{"compound": "tin niobate", "space_group": "#160", "method": "GW (G₀W₀@r²SCAN)", "computed band gap E_g [eV]": 3.70, "experimental value": "SnNb2O6 (C2/c): optical gap 2.33 eV (roughly, with about 2.45 eV in most powders from a flux, at an unstated temperature, by diffuse reflectance)"}
{"compound": "As₂CaLaRh₂", "space_group": "#44", "method": "r²SCAN", "computed band gap E_g [eV]": 0.00}
{"compound": "NiO₆PoZn₂", "space_group": "#15", "method": "HSE", "computed band gap E_g [eV]": 0.67}
{"compound": "GaI₃K₂", "space_group": "#71", "method": "HSE", "computed band gap E_g [eV]": 3.49}
{"compound": "BaSr3Pu2N6", "space_group": "C2/m", "method": "r²SCAN", "computed band gap E_g [eV]": 0.67}
{"compound": "RbZnIF2", "space_group": "Cmcm", "method": "HSE", "computed band gap E_g [eV]": 4.34}
{"compound": "O₄RhRu", "space_group": "#14", "method": "HSE", "computed band gap E_g [eV]": 0.08}
{"compound": "La₂O₅PdRa", "space_group": "#127", "method": "HSE", "computed band gap E_g [eV]": 4.21}